Calculated properties

1. In (I4/mmm): LDA c44 12.67 GPa; vs experiment: C44 6.51 GPa (single crystal, 300 K)
2. trigonal Al3NPAs (P3m1, No. 156): SevenNet-l3i5 (machine-learned potential) c44 27.79 GPa, Poisson's ratio (Voigt–Reuss–Hill average) 0.347, longitudinal acoustic velocity (polycrystalline average) 6.165 km/s, transverse wave speed cT in a polycrystalline solid 2.983 km/s, Debye temperature from elastic constants 381.3 K
3. cubic ZnIn2S4 (Fd-3m, No. 227), -1.6% uniaxial strain along [111]: LDA calculated direct band gap 1.391 eV; vs experiment: unstrained ZnIn2S4 (hexagonal, P63mc): band gap 2.4 eV (powder, UV-vis diffuse reflectance)
4. zincite (ZnO): HSE06 calculated direct band gap 2.496 eV; vs experiment: band gap 3.4 eV (wurtzite, 300 K)
5. monoclinic Si4GeSn3 (P2, No. 3): r²SCAN density of states N(E) averaged over approximately EF ± 0.2 eV 0.015 states/eV per atom
6. beta-Sn (I41/amd, No. 141), +1% biaxial strain in the (110) plane: r²SCAN+D3(BJ) calculated energy band gap 0.00 eV; vs experiment: unstrained Sn (I41/amd): band gap 0 eV (a metal, no gap)
7. lonsdaleite Si, +4.5% biaxial strain in the (0001) plane: MACE-MPA-0 (machine-learned potential) atomic volume 22.2 A^3/atom; vs experiment: unstrained Si (Fd-3m): volume 20.02 Å³/atom (300 K, diffraction)
8. rhombohedral YSc3InN5 (R3m, No. 160), +3.6% biaxial strain in the (0001) plane: r²SCAN calculated direct band gap 1.847 eV